Computed values

At the optB86b-vdW level, a 2D slab of TiPS3 (space group R-3) (2-layer stack) (remark: doubtful) shows a net magnetic moment μ of 0.13 μB/atom.

According to DFT (PBE), a (11-20)-oriented NiAs-type chromium monotelluride surface (6.2 Å thick layer) has a net magnetic moment μ of 1.99 μB/atom.

At the vdW-DF-C09 level, VSnO4 (space group Cmmm) shows a net magnetic moment μ of 0.17 μB/atom.

According to PW91, a (10-10)-oriented Fe2Ni surface (space group P-3m1) (13.5 Å thick layer) has a net magnetic moment μ of 1.91 μB/atom.

At the DFT (PBE) level, a (10-10)-oriented AgTiGe surface (space group P-62m) (5.8 Å thick layer) shows a net magnetic moment μ of 0.07 μB/atom.

At the DFT-LDA level, spinel cadmium chromium sulfide shows a net magnetic moment μ of 0.86 μB/atom. Experimentally, CdCr2S4 (Fd-3m) has a saturation moment per atom of 0.793 μB (spinel, single crystal, 4.2 K, vapor transport grown).

According to WC, a (0001)-oriented CoNi3 surface (space group P6_3/mmc) (4.0 Å thick layer) has a net magnetic moment μ of 0.93 μB/atom.

At the DFT (PBEsol) level, the (110) surface of L10 FeNi (space group P4/mmm) (5.2 Å film) shows a net magnetic moment μ of 1.74 μB/atom.

According to DFT (PBEsol), Co (cobalt) (space group Fd-3m) has a net magnetic moment μ of 1.72 μB/atom. As measured, Co (hcp, P63/mmc) has a saturation moment per atom of 1.7 μB.

According to DFT (PBEsol), a (110)-oriented MnZn surface (space group Pm-3m) (6.2 Å thick layer) has a net magnetic moment μ of 1.66 μB/atom.

At the DFT-LDA level, a (110)-oriented CoCuAl2 surface (space group P4/mmm) (10.2 Å thick layer) shows a net magnetic moment μ of 0.00 μB/atom.

At the r2SCAN meta-GGA level, a (100) film of Mn2AlSb (about 10 Å thick (on the ordered crystal's own axes), with As for the outermost Sb) shows a net magnetic moment μ of 1.58 μB/atom.

At the DFT (PBEsol) level, Fe2TeO6 (space group P42/mnm) shows a net magnetic moment μ of 0.29 μB/atom.

At the DFT (PBE) level, a (10-11)-oriented RhCo surface (space group R-3m) (6.7 Å thick layer) shows a net magnetic moment μ of 1.00 μB/atom.

According to DFT (PBE), a (100)-oriented Co2AgCu4 surface (space group C2/m) (5.3 Å thick layer) has a net magnetic moment μ of 0.53 μB/atom.

At the DFT (PBEsol) level, EuZn2As2 (space group P-3m1) shows a net magnetic moment μ of 1.39 μB/atom. When it is measured, the saturation moment per atom is 1.4 μB (trigonal, single crystal, 2 K, VSM magnetization).

According to DFT-LDA, a (0001)-oriented hexagonal vanadium disilicide surface (6.3 Å thick layer) has a net magnetic moment μ of 0.18 μB/atom.

According to r2SCAN meta-GGA, the (110) surface of B2 CoTi (space group Pm-3m) (6.3 Å film) (remark: doubtful) has a net magnetic moment μ of 0.12 μB/atom.

At the r2SCAN meta-GGA level, a (001)-oriented CoNi4 surface (space group C2/m) (15.7 Å thick layer) shows a net magnetic moment μ of 0.93 μB/atom.

At the DFT (PBE) level, a (001)-oriented alpha-iron surface (8.5 Å thick layer) shows a net magnetic moment μ of 2.67 μB/atom.

According to MS2, a (001)-oriented orthorhombic manganese phosphide surface (space group Pnma) (8.8 Å thick layer) has a net magnetic moment μ of 0.93 μB/atom.

According to LDA+U, a (11-20)-oriented MnZnOTe surface (space group P3m1) (7.8 Å thick layer) has a net magnetic moment μ of 1.25 μB/atom.

At the DFT-LDA level, a (11-20)-oriented AlB2-type chromium diboride surface (4.4 Å thick layer) shows a net magnetic moment μ of 0.09 μB/atom.

According to DFT (PBEsol), a (010)-oriented NbMnP surface (space group Pnma) (7.1 Å thick layer) has a net magnetic moment μ of 0.41 μB/atom.

At the DFT (PBE) level, a thin (0001)-oriented layer of Ag (silver) (t ≈ 7 Å, outermost Ag atoms replaced with Ni) shows a net magnetic moment μ of 0.44 μB/atom.

According to DFT (PBE), FeCoB2 (space group Pmn2_1) has a net magnetic moment μ of 0.27 μB/atom.

At the optB86b-vdW level, a thin (100)-oriented layer of MnAlGe (manganese aluminum germanide) (t ≈ 8 Å, outermost Mn atoms replaced with Fe) shows a net magnetic moment μ of 0.65 μB/atom.

According to DFT-LDA, a thin (110)-oriented layer of CdO (cadmium oxide) (t ≈ 14 Å, outermost Cd atoms replaced with Ni) has a net magnetic moment μ of 0.07 μB/atom.

According to DFT (PBE), a (110)-oriented TiMnZnPb surface (space group Pmm2) (9.4 Å thick layer) (remark: doubtful) has a net magnetic moment μ of 0.58 μB/atom.

At the DFT (PBEsol) level, VRuNb2O8 (space group Immm) (remark: doubtful) shows a net magnetic moment μ of 0.05 μB/atom.

According to DFT (PBEsol), a (100)-oriented FeNiTlS2 surface (space group I-4m2) (5.5 Å thick layer) (remark: not the ground state) has a net magnetic moment μ of 0.06 μB/atom.

At the DFT (PBEsol) level, a thin (110)-oriented layer of CoNiAl2 (t ≈ 10 Å, outermost Al atoms replaced with Mn) shows a net magnetic moment μ of 0.89 μB/atom.